NbWSi (Fmmm), on the lattice of HfWSi; r2SCAN; room-temperature resistivity 68.2 micro-ohm cm
KBr3 (R-3m); r2SCAN; atomic volume 47.1 Å³/atom
YAuS2 (R-3m); PBEsol; ΔHf -1.29 eV/atom
LiNbO3-type ZnSnO3; HSE06; computed band gap 3.15 eV; vs measured: band gap = 3.4 eV
Ga3AlPAs3 (P3m1), (0001) biaxial strain, ε = +2%; HSE06; lowest q = 0 optical phonon frequency ν_opt (minus sign if imaginary) 53.41 cm-1
RhCo4 (R-3m); r2SCAN; lowest q = 0 optical phonon frequency ν_opt (minus sign if imaginary) 81.55 cm-1
Ni5Al3 (Im-3m); PBEsol+SOC; density of states N(E) averaged over approximately EF ± 0.2 eV 0.586 states/eV per atom
TiCuAl6 (Cmmm); PBEsol; atomic volume 15.5 Å³/atom
In5Ga (C2/m); HSE12s; density of states N(E) averaged over approximately EF ± 0.2 eV 0.364 states/eV per atom
Ca3SSe2 (Immm); PBEsol; mean high-frequency relative permittivity 5.635; directionally averaged long-wavelength refractive index 2.374
ordered Fr2Se0.5S2.5 (Cm); PBEsol; conduction-band effective mass 0.61 mₑ
HgTe (F-43m), +1% biaxial strain in the (110) plane; Stillinger-Weber (force field); E_strain 1.326 meV/atom; average in-plane normal stress (+ tensile, − compressive) 0.628 GPa
V4Ta (R-3m); PET-MAD-S 1.6 (machine-learned potential) (remark: without LO-TO splitting); maximum zone-center phonon frequency (no LO-TO splitting) 230 cm-1
Cs4Ba3SrAs2Sb2 (Fmm2); PBEsol; conduction-band effective mass 0.25 mₑ
Ag5InF8 (I-4); HISS; atomic volume 13.6 Å³/atom
KCuSe (Cmcm); PET-OMat-S (machine-learned potential); lowest q = 0 optical phonon frequency ν_opt (minus sign if imaginary) 31.72 cm-1
LaGe2TaO8 (I-4); PBEsol; θD from the mean sound velocity 443.1 K
Mg4Sc4ZnNi (Cmmm); HSE06; computed band gap 0.00 eV
CaO3 (Aea2); LDA; computed band gap 2.19 eV
SnSi2Ge3 (I-4m2), +1% uniaxial strain along [001]; WC; atomic volume 23.7 Å³/atom
ordered Mg0.5Zn0.5O (C2/m), external pressure of 2.5 GPa; TASK; computed direct band gap 4.235 eV; vs measured: Mg0.5Zn0.5O (alloy, P63mc): band gap = 4.5 eV (film)
Pt3AuAl8 (Pm-3m); RPA@r2SCAN; ΔHf -0.80 eV/atom
C2Si3 (Imm2); r2SCAN; density 3.033 g/cm³; ⟨dNN⟩ 1.937 Å; lattice parameter along the a axis 2.968 Å; lattice parameter b 3.087 Å; lattice parameter c 25.88 Å; mean distance between the carbon site and the 4 closest atoms 1.843 Å
Na2H2SSe (Pm); r2SCAN; density 2.417 g/cm³; ⟨dNN⟩ 1.830 Å; lattice parameter along the a axis 4.012 Å; lattice parameter b 4.550 Å; lattice parameter c 6.080 Å; lattice angle β of the conventional cell 100.1 °
ZnPbSn2S2Se2 (P2/m); r2SCAN; ΔHf -0.44 eV/atom
ZrV2C2 (Immm); HSE06; atomic volume 12.1 Å³/atom
In4Ga3AlSb8 (P-4m2); PET-OMat-S (machine-learned potential) (remark: without LO-TO splitting); maximum zone-center phonon frequency (no LO-TO splitting) 301 cm-1
LaY4Ag (P4/mmm); PBEsol; density of states N(E) averaged over approximately EF ± 0.2 eV 1.565 states/eV per atom; G_VRH 20.88 GPa; Young's modulus (Voigt–Reuss–Hill average) 54.19 GPa; c11 78.61 GPa; c12 19.52 GPa; c13 39.32 GPa
ZnY2ScN (P4/mmm); r2SCAN+D3(BJ); density of states N(E) averaged over approximately EF ± 0.4 eV 0.556 states/eV per atom
Ti2W (I4/mmm), (001) biaxial strain, ε = -1.5%; vdW-DF2; atomic volume 17.2 Å³/atom
LiBiO2 (C2/c); AFQMC; cohesive energy 3.975 eV/atom
Pd2CuAs (Fm-3m); r2SCAN-L; ΔHf -0.15 eV/atom